compound	space group	method	result	experiment
Ag₁₂Al₁₁SbSe₁₂S₁₂	P1, #1	r2SCANh	calculated band gap with spin-orbit coupling 2.24 eV; density 4.55 g/cm³; energy above competing phases 33 meV/atom	-
ZnSc₁₁W₁₂O₄₈	P1, #1	r2SCAN+U	shear modulus 97 GPa; Young's modulus 251 GPa	-
low tridymite (silicon dioxide)	Cc, #9	HSE06	calculated least direct gap 7.52 eV	SiO2 (P42/mnm): optical gap = 8.75 eV (single crystal, 290 K, optical absorption threshold)
Y₁₆CuSe₁₅S₁₆	P1, #1	r2SCAN	formation energy -1.9 eV per atom	-